Formula	Space group	Case	Theory	Remark	Result	measured
Ca3Sr2Ge3	Fmmm	-	DFT-r2SCAN	-	density 3.59 g/cm³; E_coh per atom 3.38 eV atom⁻¹; total DOS at the Fermi energy 0.164 per eV per atom	-
LiCuS	Cmcm	-	DFT-r2SCAN	-	high-frequency dielectric constant 7.17; lowest optical phonon frequency ω_opt(Γ) -107 cm⁻¹; highest optical phonon frequency for q → 0 including the nonanalytic term 447 cm⁻¹	-
TiTa6W	R3m	-	r2SCAN+rVV10	-	ΔE vs. competing phases 42 meV atom⁻¹; total DOS at the Fermi energy 1.16 per eV per atom	-
Li3Ge	R-3m	-	r2SCAN, from the optical spectrum	-	Drude plasma frequency 3.61 eV	-
YCoGa2	Cmcm	compare: mixture	PBEsol against the same mixture	-	PBEsol decomposition energy ΔE_decomp (compound minus competing-phase mixture) -41 meV atom⁻¹	-
NaRhSn	Pnma	-	DFT-PBEsol	-	density 6.62 g/cm³; total DOS at the Fermi energy 0.41 per eV per atom	-
Cd4Zr3Sc	I4/mmm	-	DFT-r2SCAN	-	density 7.38 g/cm³; ΔE vs. competing phases 33 meV atom⁻¹; E_coh per atom 3.33 eV atom⁻¹; total DOS at the Fermi energy 0.41 per eV per atom	-
YLiSe2	P3m1	-	DFT-HSE06	-	calculated direct band gap 1.92 eV	-
CdCaAsH	P3m1	-	DFT-r2SCAN	-	density 4.69 g/cm³; E_coh per atom 2.74 eV atom⁻¹	-
MgK2P	P4/nmm	-	r2SCAN+rVV10	-	magnetization M 0.0 μB/atom	-
MoCr3Li4O8	R-3m	-	r2SCAN+U	-	largest local moment 2.44 Bohr magnetons; μ_0M 0.48 T; energy by which FM order is favored over the best competing order -87 meV per magnetic atom	-
BaLi2GeO4	P63cm	-	DFT-r2SCAN	-	magnetization M 0.0 μB/atom	-
TaHfYO6	Pc	-	a calculation of effective masses (r2SCAN on HSE06's structure, without spin-orbit coupling)	or more	electron effective mass in the heaviest direction 50 m_e; m_h* along the heaviest direction 50 m_e	-
PbTl2Ca	P4/mmm	wavelength: 633, thickness: 10	PBEsol, from the optical spectrum	-	Drude plasma frequency 7.35 eV	-
PbSrBa	P21/m	-	r2SCAN+rVV10	-	V/N 41 Å3/atom	-
Zn4NaN3	P-3m1	-	DFT-r2SCAN	-	formation enthalpy -0.1 eV atom⁻¹	-
Zn2Lu	Imma	-	r2SCAN+rVV10	-	V/N 18 Å3/atom	-
Si15N19	C2/m	-	DFT-r2SCAN	-	formation enthalpy -1.2 eV atom⁻¹	-
Al2Ru3Ge3	P-1	-	DFT-r2SCAN	-	magnetization M 0.0 μB/atom	-
Hg3O2(NO3)2	R-3m	-	r2SCAN+rVV10	-	density 7.31 g/cm³; ΔE vs. competing phases 7 meV atom⁻¹; E_coh per atom 3.08 eV atom⁻¹	-
CuZn2GaS4	I-42m	-	DFT-r2SCAN	-	total (electronic + ionic) dielectric constant 9	-
Rh2ZrLu	Fm-3m	-	linear response in PBEsol	-	λ_e-ph 0.63	-
Ti2CaN3	Pmmn	-	DFT-r2SCAN	-	density 4.20 g/cm³; ΔE vs. competing phases 118 meV atom⁻¹; E_coh per atom 5.92 eV atom⁻¹; total DOS at the Fermi energy 0.32 per eV per atom	-
Ir2CaLi2	I4/mmm	-	DFT-r2SCAN	-	largest local moment 0.62 Bohr magnetons; μ_0M 0.19 T; absolute value of the spin polarization at E_F 50 %; energy by which FM order is favored over the best competing order 10 meV per magnetic atom	-
Ca3SrSb2O	Imm2	-	DFT-r2SCAN	-	magnetization M 0.0 μB/atom	-
KTe3	C2/m	-	r2SCAN+rVV10	-	density 4.30 g/cm³; E_coh per atom 2.56 eV atom⁻¹; total DOS at the Fermi energy 0.451 per eV per atom	-
Na5Bi2H	C2/m	-	DFT-r2SCAN	-	magnetization M 0.0 μB/atom	-
α-TiNI	Pmmn	-	DFT-HSE06	-	calculated VBM–CBM gap 0.6 eV	-
Tl2Te3	Cmcm	-	DFT-r2SCAN	-	formation enthalpy -0.2 eV atom⁻¹	Tl2Te3 (C2/c): formation enthalpy -90.2 kJ/mol, or -0.187 eV per atom (at 298 K, by electromotive force measurements)
NiMg2BaH8	P-3m1	-	r2SCAN+rVV10	-	density 3.45 g/cm³; ΔE vs. competing phases 41 meV atom⁻¹; E_coh per atom 2.79 eV atom⁻¹; total DOS at the Fermi energy 0.11 per eV per atom	-
CsBa4Nb3O12	R-3m	-	DFT-r2SCAN	-	formation enthalpy -3.0 eV atom⁻¹	-
SrBa3Na4H12	Pm	-	G0W0 from r2SCAN	-	smallest vertical quasi-particle gap at the G₀W₀ level with an r²SCAN reference 4.97 eV; lowest direct bandgap relative to the fundamental bandgap (one-shot GW from r2SCAN) 0.00 eV	-